* AlPO4 (I-4): DFT-PBEsol mean atomic volume 16 Å³/atom; vs observed: AlPO4 (P3221): volume = 12.88 Å³/atom (298 K, diffraction)
* Ge3Si13 (Pm), +0.75% biaxial strain in the (001) plane: Tersoff (force field) mean atomic volume 21 Å³/atom
* Al<sub>3</sub>SbAs<sub>2</sub> (P3m1), -3% biaxial strain in the (0001) plane: DFT-PBE mean atomic volume 25 Å³/atom
* C11b molybdenum digermanide, +0.5% biaxial strain in the (001) plane: CHGNet 0.3.0 (machine-learned potential) mean atomic volume 16 Å³/atom; vs observed: unstrained MoGe2 (Pnma): volume = 15.65 Å³/atom (diffraction)
* TaTi3Si3Ge (Pmm2), -2.4% biaxial strain in the (001) plane: MACE-MPA-0 (machine-learned potential) mean atomic volume 15 Å³/atom
* ScGe<sub>2</sub>SbTe<sub>5</sub> (P3m1), -0.5% biaxial strain in the (10-10) plane: rev-vdW-DF2 mean atomic volume 29 Å³/atom
* Cr<sub>6</sub>AlSi (Pm-3): SevenNet-l3i5 (machine-learned potential) mean atomic volume 12 Å³/atom
* In4As3P (P-43m): DFT-PBE mean atomic volume 29 Å³/atom
* fluorite-type tin dioxide (Fm-3m): LAK mean atomic volume 11 Å³/atom; vs observed: SnO2 (P42/mnm): volume = 11.92 Å³/atom (diffraction)
* rocksalt ytterbium monosulfide (Fm-3m): DFT-PBE (remark: doubtful) mean atomic volume 23 Å³/atom; vs observed: volume = 22.87 Å³/atom (diffraction)
* Ta2O5 (Pmm2): PET-OMAD-S+D3(BJ) (machine-learned potential) mean atomic volume 12 Å³/atom; vs observed: Ta2O5 (Pmmm): volume = 12.73 Å³/atom (diffraction)
* Sc<sub>5</sub>Ni<sub>4</sub>Si<sub>6</sub> (Immm): DFT-PBE mean atomic volume 15 Å³/atom
* GaGe<sub>2</sub>SbSe<sub>5</sub> (P3m1): DFT (LDA) mean atomic volume 22 Å³/atom
* PbSnSe<sub>2</sub> (R-3m), +3.6% uniaxial strain along [11-20]: DFT-PBE mean atomic volume 29 Å³/atom
* Ge<sub>2</sub>CSe<sub>6</sub> (C222): SevenNet-0 (machine-learned potential) mean atomic volume 34 Å³/atom
* cubic perovskite strontium stannate, at 3 GPa: DFT-PBEsol mean atomic volume 14 Å³/atom; vs observed: SrSnO3 (Pnma) at ambient pressure: volume = 13.13 Å³/atom (diffraction)
* Hf2Zr2C3N (R-3m), +1.2% biaxial strain in the (0001) plane: DFT-PBE mean atomic volume 13 Å³/atom
* beta-gallium selenide (P6<sub>3</sub>/mmc): PBE+D3(BJ) mean atomic volume 25 Å³/atom; vs observed: volume = 24.13 Å³/atom (diffraction)
* GaAl2AsSb2 (P3m1), -1.5% biaxial strain in the (0001) plane: DFT-PBE mean atomic volume 27 Å³/atom
* GeSi<sub>2</sub>O<sub>6</sub> (C222), at 2 GPa: DFT-PBEsol mean atomic volume 14 Å³/atom
* Na<sub>9</sub>Pb<sub>4</sub> (Cmcm): DFT-PBEsol mean atomic volume 29 Å³/atom
* zincblende molybdenum mononitride: PBE+rVV10L mean atomic volume 12 Å³/atom; vs observed: MoN (P63mc): volume = 10.01 Å³/atom (diffraction)
* LiBiO<sub>2</sub> (P4mm): PBE+D3(BJ) mean atomic volume 14 Å³/atom; vs observed: LiBiO2 (Ibam): volume = 14.51 Å³/atom (diffraction)
* FePdAsCl (Pmm2): rev-vdW-DF2 mean atomic volume 20 Å³/atom
* VNiSi (F-43m): SevenNet-l3i5 (machine-learned potential) mean atomic volume 14 Å³/atom
* NbHfPb2O6 (P4/mmm, tetragonal), +0.5% uniaxial strain along [001]: MACE-MPA-0 (machine-learned potential) mean atomic volume 14 Å³/atom
* In<sub>4</sub>Sb<sub>3</sub>P (P-43m): DFT-r2SCAN mean atomic volume 33 Å³/atom
* SnFCl (P4/nmm): DFT-r2SCAN mean atomic volume 20 Å³/atom; vs observed: SnFCl (Pnma): volume = 22.59 Å³/atom (diffraction)
* SnSe2 (Fd-3m): PET-OMat-S (machine-learned potential) mean atomic volume 28 Å³/atom; vs observed: SnSe2 (P-3m1): volume = 25.73 Å³/atom (diffraction)
* KNbO3 (C2/m): DFT-PBEsol mean atomic volume 16 Å³/atom; vs observed: KNbO3 (P4mm): volume = 12.98 Å³/atom (diffraction)
* Ge<sub>3</sub>Si<sub>5</sub> (P3m1): LAK mean atomic volume 22 Å³/atom
* B<sub>2</sub>NAs (Pm): DFT-PBEsol mean atomic volume 10 Å³/atom